DFT results

According to PBE0, Zr8NbSi7O32 (I-4, No. 82) has a V/N of 10.0 Å^3/atom.

According to r2SCAN+rVV10, KMgP (P4/nmm) has a V/N of 24.6 Å^3/atom.

According to r2SCAN, MnAl2Si (P4_2nm, No. 102) has a V/N of 14.8 Å^3/atom.

In the lab, CuHgSeCl (Pbam) shows a volume of 23.54 Å³/atom (diffraction). According to r2SCAN, CuHgSeCl (Pbam, No. 55) has a V/N of 24.0 Å^3/atom.

According to r2SCAN, GdCuZn2 (Cmcm) has a V/N of 17.5 Å^3/atom.

At the r2SCAN level, Th2Ge3 (Immm) shows a V/N of 24.3 Å^3/atom.

At the r2SCAN level, RbSnTe2 (I4/mcm) shows a V/N of 37.6 Å^3/atom.

In the lab, CaMg2As2 (P-3m1) shows a volume of 23.26 Å³/atom (diffraction). At the r2SCAN level, CaMg2As2 (P-3m1, No. 164) shows a V/N of 23.3 Å^3/atom.

As measured, Sc3InN (Pm-3m) has a volume of 17.60 Å³/atom (diffraction). According to revTPSS, antiperovskite Sc3InN (Pm-3m) has a V/N of 17.5 Å^3/atom.

At the HSEsol level, Ca3Ti2O7 (Cmc2_1, No. 36) shows a V/N of 11.6 Å^3/atom.

According to r2SCAN, CeIrSiN (P4/nmm, No. 129) has a V/N of 16.1 Å^3/atom.

As measured, Sr(NO3)2 (Pa-3) has a volume of 13.29 Å³/atom (173 K, diffraction). According to r2SCAN, Sr(NO3)2 (Pa-3) has a V/N of 13.0 Å^3/atom.